Ti$_3$Ni$_3$Ge$_2$Si (10$\bar{1}$0) (P$\bar{6}$2m, No. 189), thickness t = 10.7 Å by HSE => calculated E$_{gap}$ 0.00 eV
SnGeO$_3$ (R$\bar{3}$, No. 148) by MVS => calculated E$_{gap}$ 3.09 eV
ZnTe (P42/mnm), (100) surface, 11.1 Å film by HSE => calculated E$_{gap}$ 2.56 eV; vs expt.: bulk ZnTe (F-43m): band gap 2.26 eV
HgTe (C2, No. 5) by HSE => calculated E$_{gap}$ 0.76 eV; vs expt.: HgTe (phase not stated): band gap 0.0 eV (zero-gap material)